| crystal | space group | case | experiment | functional | remark | result |
|---|---|---|---|---|---|---|
| Au2 Ga2 Gd1 | P4/nmm | - | - | PBE+U | - | maximum site-projected spin moment 6.960 μ_B |
| Fe4 O12 S1 Te1 | Cmmm | - | - | HSEsol | - | maximum site-projected spin moment 3.382 μ_B |
| MnPS3 | C2/m | - | ordered moment = 4.43 μB (for Mn, by neutron diffraction) | LDA+U | - | maximum site-projected spin moment 4.366 μ_B |
| Mn4Ru2Co9Si5 | R-3m | - | - | DFT-PBE | - | maximum site-projected spin moment 3.030 μ_B |
| Li2 Se2 V1 | P-4m2 | - | - | DFT-HSE06 | - | maximum site-projected spin moment 2.606 μ_B |
| lepidocrocite (HFeO2) | Cmcm | at 2.5 GPa | HFeO2 (Pnma) at ambient pressure: ordered moment = 3.8 μB (powder, for Fe, quoted from Bocquet and Kennedy) | DFT-r2SCAN | not the ground state | maximum site-projected spin moment 4.175 μ_B |
| B3 Cd1 Cr1 O7 | Cmme | - | - | PBE+U | - | maximum site-projected spin moment 2.950 μ_B |
| Cd1 Mn1 Te2 | Cm | (001) plane strained biaxially by +0.75% | - | PBEsol0 | - | maximum site-projected spin moment 4.430 μ_B |
| Cr4 I4 O1 S3 | Pmm2 | - | - | DFT (LDA) | - | maximum site-projected spin moment 2.861 μ_B |
| Cr1 Cs1 O7 W2 | P21 | - | - | DFT-r2SCAN | - | maximum site-projected spin moment 3.730 μ_B |
| Ba2CuTeO6 | I4/m | on the lattice of Sr2CuTeO6 | - | DFT-HSE06 | - | maximum site-projected spin moment 0.767 μ_B |
| MnSe | R-3m | +0.75% biaxial strain in the (0001) plane | - | AM05+U | - | maximum site-projected spin moment 4.473 μ_B |
| La5CoGe3 | P63/mcm | - | - | DFT-PBE | - | maximum site-projected spin moment 0.000 μ_B |
| Ag1 Al1 Gd1 | P21/m | - | - | PBE+U | - | maximum site-projected spin moment 6.980 μ_B |
| LiCoF4 | P21/c | -2% uniaxial strain along [100] | unstrained LiCoF4 (P21/c): ordered moment = 3.62 μB (for Co, 2 K, neutron powder diffraction) | DFT-PBE | not the ground state | maximum site-projected spin moment 2.939 μ_B; E(ε) − E(0) 0.751 meV/atom; stress along the uniaxial loading direction (positive for tension) -1.115 GPa |
| As1 Cl1 Mn2 | P4mm | (001) plane strained biaxially by +2.4% | - | HSEsol | - | maximum site-projected spin moment 4.221 μ_B |